Simulation summary

According to LDA, otavite (CdCO₃) [R3̄c, rhombohedral] has a volume per atom of 11 A^3/atom. In experiments on CdCO3 (R-3c), the volume is 11.39 Å³/atom (diffraction).
At the PET-OMat-S (machine-learned potential) level, monoclinic InZnSiN₃ [Cc, monoclinic] shows a volume per atom of 12 A^3/atom.
At the r²SCAN level, orthorhombic TlVO₃ [Pbcm, orthorhombic] shows a volume per atom of 17 A^3/atom.
At the PET-OMat-S (machine-learned potential) level, LaYBi2Se4 [P4/mmm] shows a volume per atom of 28 A^3/atom.
According to PBE, monoclinic MgCd₃Se₂S₂ [Pm, monoclinic] has a volume per atom of 27 A^3/atom.
According to PBEsol, cubic Ag₂O [Pn3̄m, cubic] has a volume per atom of 17 A^3/atom. Experimentally, it has a volume of 17.98 Å³/atom (diffraction).
At the PET-OMat-S (machine-learned potential) level, NaBiS2 [R-3m] shows a volume per atom of 24 A^3/atom.
According to MACE-MPA-0+D3(BJ) (machine-learned potential), orthorhombic Ga₃AsN₂ [Cmc2₁, orthorhombic] has a volume per atom of 14 A^3/atom.
At the SevenNet-l3i5 (machine-learned potential) level, monoclinic RuNiGeSi [Pm, monoclinic] shows a volume per atom of 14 A^3/atom.
According to PET-OMat-S (machine-learned potential), InB2Al3N6 [P1] has a volume per atom of 10 A^3/atom.
According to r²SCAN, monoclinic VW₂Ge₆ [C2/m, monoclinic] has a volume per atom of 15 A^3/atom.
According to PET-OMat-S+D3(BJ) (machine-learned potential), hexagonal HfSiC₂ [P6₃mc, hexagonal] has a volume per atom of 13 A^3/atom.
According to GFN1-xTB (tight binding), cubic Al₄SbAs₃ [P4̄3m, cubic] has a volume per atom of 23 A^3/atom.
According to PBE, hexagonal WN [P6₃mc, hexagonal] has a volume per atom of 12 A^3/atom. As measured, WN (P-6m2) has a volume of 10.23 Å³/atom (diffraction).
At the PBEsol level, monoclinic Nb₄As₃P [C2, monoclinic] shows a volume per atom of 17 A^3/atom.
At the PET-MAD-S 1.6 (machine-learned potential) level, monoclinic PbGe₉ [Cm, monoclinic] shows a volume per atom of 25 A^3/atom.
According to PBEsol, TiRuO4 [I41md] has a volume per atom of 10 A^3/atom.
According to MACE-MPA-0 (machine-learned potential), oP10-FeB₄ has a volume per atom of 7 A^3/atom. When it is measured, the volume is 7.28 Å³/atom (diffraction).
According to PBE, trigonal Mg₄SeTe₃ [P3m1, trigonal] has a volume per atom of 32 A^3/atom.
According to PET-OMat-S (machine-learned potential), monoclinic TiVO₄ [Pc, monoclinic] has a volume per atom of 11 A^3/atom.
According to PET-MAD-S 1.6 (machine-learned potential), orthorhombic Be₃La₂As₂P₂ [Amm2, orthorhombic] has a volume per atom of 23 A^3/atom.
At the revPBE level, triclinic InGaP₂N₄O₂ [P1, triclinic] shows a volume per atom of 13 A^3/atom.
At the PBEsol level, rhombohedral SnCSi₆ [R3m, rhombohedral] shows a volume per atom of 19 A^3/atom.
At the PBE level, orthorhombic TiW [Cmmm, orthorhombic] shows a volume per atom of 16 A^3/atom.
At the PET-OMAD-S (machine-learned potential) level, trigonal BaSi₂ shows a volume per atom of 25 A^3/atom. In the lab, it shows a volume of 25.20 Å³/atom (diffraction).
At the PBEsol level, tetragonal Cd₂TeSe [P4̄m2, tetragonal] shows a volume per atom of 31 A^3/atom.
According to PBE, tetragonal YScInN₃ [I4mm, tetragonal] has a volume per atom of 13 A^3/atom.
According to EAM (force field), monoclinic TiW₆ [C2/m, monoclinic] has a volume per atom of 16 A^3/atom.
According to PET-OMat-S (machine-learned potential), cubic Gd₃AlC [Pm3̄m, cubic] has a volume per atom of 24 A^3/atom.
According to PBEsol+D3, 4H-SiC [P6₃mc, hexagonal] has a volume per atom of 10 A^3/atom. When SiC (27-layer polytype, R3m) is measured, the volume is 10.34 Å³/atom (diffraction).
According to PBEsol, zinc-blende CdSe [F4̄3m, cubic] has a volume per atom of 28 A^3/atom. Experiment gives CdSe (P63mc) a volume of 28.05 Å³/atom (diffraction).
According to MACE-MPA-0+D3(BJ) (machine-learned potential), monoclinic InGa₂AlP₃Sb [Pm, monoclinic] has a volume per atom of 23 A^3/atom.